HSE06 predicts that Al6P2As3Sb (Cm) (+1.6% [001] uniaxial strain, lateral dimensions fixed) has a calculated smallest valence-to-conduction band gap at the same k-point of 2.058 eV.

MACE-MPA-0 (machine-learned potential) gives MoCo2 (Fd-3m) (remark: without LO-TO splitting) an ω_max(Γ) of 290 cm-1.

LDA predicts that ordered InSe0.75S0.25 (P3m1) (P3m1 site ordering, fraction of unlike pairs = 17%) has a cell volume per atom of 27.4 Å^3/atom.

HSE06 predicts that GaBNAs (Pmn2_1) has a calculated band-gap energy of 1.10 eV.

Experimentally, Cu (Fm-3m) has a shear modulus of 47 GPa (298 K), a Young's modulus of 120 GPa (293 K, soft), a C11 of 168.4 GPa (single crystal, 300 K) and a C12 of 122.5 GPa (fcc, single crystal, listed beside 0 K calculations). PBEsol predicts that fcc copper has a density of states N(E) averaged over approximately EF ± 0.2 eV of 0.298 states/eV per atom, an average vF of 10.94 10⁵ m/s, a Voigt–Reuss–Hill shear modulus of 58.66 GPa, a Young's modulus (Voigt–Reuss–Hill average) of 157.5 GPa, an elastic stiffness c11 of 206.1 GPa and an elastic stiffness c12 of 146.4 GPa.

WC gives Ba2LaCu2InO7 (Pmm2) (remark: doubtful: it includes the strain energy of another functional's geometry) a heat of formation of -2.00 eV per atom.

PBE gives B27 titanium monosilicide (+2% [001] uniaxial strain) a min. optical phonon freq. at Γ (imag. as negative) of 160.3 cm-1.

PBEsol predicts that ordered Ga0.75Al0.25N (Pm) ((001) in-plane biaxial strain of -3%) has a strain energy Es of 25.62 meV per atom and an average in-plane stress (tensile positive) of -12.47 GPa.

PET-MAD-S 1.6 (machine-learned potential) gives rocksalt silicon carbide ((001) in-plane biaxial strain of +2%) a min. optical phonon freq. at Γ (imag. as negative) of 270.1 cm-1.

In experiments on unstrained SiO2 (P3221), the volume is 12.57 Å³/atom (diffraction). PBEsol gives silicon dioxide (SiO2) (Cmcm) ((100) in-plane biaxial strain of +1%) a cell volume per atom of 18.5 Å^3/atom.

LDA gives TiS2 (P63/mmc) (remark: doubtful) a density of states N(E) averaged over approximately EF ± 0.2 eV of 0.343 states/eV per atom.

WC predicts that HfCo6Ge3Si3 (P-6m2) (at 6 GPa) has a density of states N(E) averaged over approximately EF ± 0.4 eV of 0.623 states/eV per atom.

PBEsol gives ordered NiGe0.25Si0.75 (Pm) a heat of formation of -0.52 eV per atom.

HSE06@PBE predicts that an atomically thin sheet of sodium hexachloroniobate (NaNbCl6) (biaxially strained in plane by -1.5%) has a calculated band-gap energy of 3.98 eV.

r2SCAN predicts that InGa2Al3N6 (P3m1) ((10-10) in-plane biaxial strain of -1.6%) has an ε(0) of 9.2.

LDA gives Ga3Al3N4Sb2 (P3m1) (at 2 GPa) a cell volume per atom of 14.6 Å^3/atom.